| formula | symmetry | case | experiment | method | remark | result |
|---|---|---|---|---|---|---|
| FePtPdNi | Pmm2 | +1.2% biaxial strain in the (001) plane | - | DFT (PBE) | - | largest Ni–ligand distance in the first coordination shell 2.708 angstrom; ε_zz (z normal to the (001) plane) -1.467 % |
| 4H-Ge | P63/mmc | +2.25% biaxial strain in the (10-10) plane | unstrained Ge (4-layer polytype, P63/mmc): a = 3.99, c = 13.107 Å (powder X-ray diffraction refinement); unstrained Ge (cubic, Fd-3m): density 5.323 g/cm³ (298 K) | DFT (PBEsol) | - | unit-cell parameter c 13.46 angstrom; density 5.075 g cm⁻³; average nearest-neighbor distance 2.470 angstrom; shortest bond length from Ge to its first coordination sphere 2.470 angstrom; largest Ge–ligand distance in the first coordination shell 2.522 angstrom; ε_zz (z normal to the (10-10) plane) -1.139 % |
| Sn2SeTe | P4/mmm | +0.75% biaxial strain in the (100) plane | - | r2SCAN+rVV10 | - | V/N 29.6 Å³/atom |
| Zn2In2O5 | P63/mmc | - | - | MACE-MPA-0 (machine-learned potential) | - | incompressibility 136 GPa |
| RhCuAl4 | Cmmm | - | - | DFT (PBE) | - | V/N 16.8 Å³/atom |
| Pb2HfSnO6 | P4/mmm | - | - | DFT (PBE) | doubtful: it includes the strain energy of another functional's geometry | heat of formation -1.86 eV per atom |
| MgZn2O3 | P3m1 | - | MgZn2O3 (alloy, P63mc): band gap 3.99 eV (film, optical transmission) | DFT (PBE) | - | calculated smallest direct gap 1.239 eV |
| MgZn5S3Se3 | P3m1 | - | - | SevenNet-0 (machine-learned potential) | - | elastic stiffness c44 21.58 GPa |
| SnO2 | P6422 | - | SnO2 (tetragonal, P42/mnm): density 6950 kg/m³ (293 K) | r2SCAN meta-GGA | - | density 3.651 g cm⁻³; average nearest-neighbor distance 1.928 angstrom; length of lattice vector a 5.998 angstrom; unit-cell parameter c 6.598 angstrom; average distance from the Sn site to its 4 nearest neighbors 1.928 angstrom |
| Ni5Pd | P-3m1 | - | - | MACE-MPA-0 (machine-learned potential) | - | lowest zone-centre optic mode frequency (negative when imaginary) 31.84 cm^-1 |
| Hf2Si3CGe4 | R3m | - | - | DFT (PBEsol) | - | heat of formation 0.18 eV per atom |
| NiS | P42/mmc | - | - | PET-OMAD-S (machine-learned potential) | - | lowest zone-centre optic mode frequency (negative when imaginary) 163.3 cm^-1 |
| bcc Fe | Im-3m | - | volume 11.64 Å³/atom (10 K, diffraction) | DFT (PBEsol) | - | V/N 11.0 Å³/atom |
| Cd2SeTe | P3m1 | - | - | HSE06 hybrid DFT | - | calculated smallest direct gap 0.975 eV |
| Ca2H2ClBr | P4mm | -1% biaxial strain in the (001) plane | - | PBE+D3(BJ) | - | V/N 17.5 Å³/atom |
| TaTi2C2Si | P-6m2 | - | - | SevenNet-0 (machine-learned potential) | - | polycrystalline shear modulus in the Voigt-Reuss-Hill approximation 90.86 GPa; Young's modulus (Voigt–Reuss–Hill average) 237.6 GPa; elastic stiffness c11 317.1 GPa; elastic stiffness c12 139.2 GPa; elastic stiffness c13 159.4 GPa; elastic stiffness c33 301.6 GPa |